Within PET-OMat-S (machine-learned potential), the (10-10) surface of Hf2NbN3 (P-3m1) (5.5 Å film) is found to have a surface energy of 2.19 J/m².
Within r2SCAN, a sheet of GeBiSbTe4 (R3m) (2 layers) (remark: doubtful) is found to have an ionization potential of 5.28 eV.
manganese pyrovanadate (No. 12) was studied in r2SCAN, where its largest spin moment on one atom equals 3.833 μB. Experiment gives Mn2V2O7 (alpha, triclinic, P-1) an ordered moment of 5.19 μB (single crystal, for Mn, 4 K, single-crystal neutron diffraction refinement).
Within r2SCAN, body-centered cubic molybdenum is found to have a density of states within about 0.2 eV of the Fermi level of 0.568 states/eV per atom and a mean Fermi velocity of 8.330 10⁵ m/s.
The (110) surface plane of tin disulfide (No. 205) (slab thickness = 9.0 Å) was studied in revTPSS, where its work function equals 5.39 eV. Experiment gives SnS2 (phase not stated) a work function of 4.81 eV (single crystal, 300 K, slight surface contamination, photoemission).
Within rev-vdW-DF2, S4SnTa (No. 10) is found to have a density of states within about 0.2 eV of the Fermi level of 0.422 states/eV per atom.
FeOCl-type titanium nitride iodide was studied in PET-MAD-S 1.6+D3(BJ) (machine-learned potential), where its volume equals 20.4 Å³ per atom. As measured, it has a volume of 20.68 Å³/atom (diffraction).
Within MACE-MPA-0 (machine-learned potential), the (010) surface plane of ordered Cd0.75Zn0.25O (No. 12) (slab thickness = 6.6 Å) is found to have a surface energy of 1.00 J/m².
Within PBE, a neutral nitrogen vacancy (VN) in molybdenum mononitride (No. 194) (32-atom host supercell, Mo-rich regime) is found to have a formation energy of 0.40 eV.
Within PBE, the (010) surface of W2Mo (Cmmm) (4.8 Å film) is found to have a mean distance to the nearest neighbour of 2.676 Å, a distance between the film's outermost nuclei of 3.031 Å and a shortest distance between two atoms of 2.660 Å.
The (110) surface plane of zircon lutetium orthovanadate (slab thickness = 5.0 Å) was studied in PBE, where its calculated smallest direct gap equals 3.017 eV. Experimentally, bulk LuVO4 (I41/amd) has a band gap of 3.87 eV (luminescence excitation spectra).
The (11-20) surface plane of α-silver gallium oxide (slab thickness = 6.0 Å) was studied in PBEsol, where its ionization potential equals 5.43 eV.
Within PBE, the (001) surface plane of cubic titanium disulfide (slab thickness = 7.2 Å) is found to have a surface energy of 0.37 J/m².
Within PBE, neutral antisite zinc on the cadmium sublattice (ZnCd) in ordered Cd0.5Zn0.5O (No. 115) ((001) biaxial strain ε = -2.4% (indexed on the ordered crystal's axes), 32 atoms per cell) is found to have a calculated gap between filled and empty levels of 0.121 eV.
The (100) surface of HfTiSi2 (Pmn21) (7.4 Å film) was studied in PBE, where its work function equals 3.83 eV.
The (010) surface plane of NiPdSi2 (No. 26) (slab thickness = 5.9 Å) was studied in PBE, where its density of states within about 0.2 eV of the Fermi level equals 0.571 states/eV per atom.
The (100) surface plane of ordered InTe0.5S0.5 (No. 31) (slab thickness = 8.4 Å) was studied in PW91 (remark: doubtful: it includes the strain energy of another functional's geometry), where its surface energy equals 0.02 J/m².
Within WC, the (100) surface plane of Ga3Zr (No. 139) (slab thickness = 7.8 Å) is found to have a density of states within about 0.2 eV of the Fermi level of 0.680 states/eV per atom.
Cd2GeLi4S8Sn (No. 6) was studied in PBE (remark: doubtful: it includes the strain energy of another functional's geometry), where its energy of mixing from Li2CdSnS4 and Li2CdGeS4 in the Pmn21 structure equals 2.022 meV/atom.
Within PET-OMAD-S (machine-learned potential), the (311) surface of SrH2 (Fm-3m) (10.6 Å film) is found to have a surface energy of 0.85 J/m².
Within PBEsol, C2SiW (No. 186) is found to have a density of states within about 0.4 eV of the Fermi level of 0.444 states/eV per atom.
A neutral tantalum vacancy (VTa) in rock-salt tantalum carbide (32 atoms/cell) was studied in LAK, where its density of states within about 0.4 eV of the Fermi level equals 0.298 states/eV per atom.
Within LDA, a slab model of the (110) surface of hafnium carbide (approximately 14 Å thick, with Nb on the outermost Hf sites) (remark: doubtful) is found to have a density of states within about 0.2 eV of the Fermi level of 0.336 states/eV per atom.
Within PBE, the (11-20) surface of Al2PAs (R-3m) (5.5 Å film) is found to have a mean distance to the nearest neighbour of 2.537 Å, a distance between the film's outermost nuclei of 3.771 Å and a shortest distance between two atoms of 2.482 Å.
A neutral Sn-on-Ge antisite in SnGeO2 (P4/nmm) (32-atom cell) was studied in HSE06, where its calculated widest gap near the Fermi level equals 1.287 eV and its calculated gap between filled and empty levels equals 1.287 eV.
Within r2SCAN, a neutral magnesium vacancy (VMg) in Al2Mg (No. 63) (36-atom host supercell, Al-rich regime) (remark: doubtful: it includes the strain energy of another functional's geometry) is found to have a formation energy of 0.91 eV.
Within LDA, a neutral nitrogen vacancy (VN) in gallium nitride (No. 186) ((0001) biaxial strain ε = +4.5%, 36-atom cell, N-rich limit) (remark: doubtful: it includes the strain energy of another functional's geometry) is found to have a formation energy of 3.96 eV.
Within PET-MAD-S 1.6 (machine-learned potential), the (0001) surface plane of CIn (No. 194) (slab thickness = 7.5 Å) is found to have a surface energy of 0.55 J/m².
Within LDA, CaCdF4 (No. 123) is found to have a calculated band gap of 4.24 eV.
A neutral oxygen vacancy (VO) (3-fold site) in GeO8Zr3 (No. 121) (24 atoms/cell) was studied in PBE, where its mean outward shift of the defect site's first shell of neighbours equals -0.027 Å and its largest shift of a host atom equals 0.178 Å.
Within PBEsol, the (11-20) surface plane of CSTl2V (No. 187) (slab thickness = 6.9 Å) is found to have a work function of 3.51 eV.
GeCu2O4 (I-42m) was studied in MACE-MPA-0 (machine-learned potential), where its lowest optical phonon at the zone centre (negative if imaginary) equals 100.6 cm⁻¹.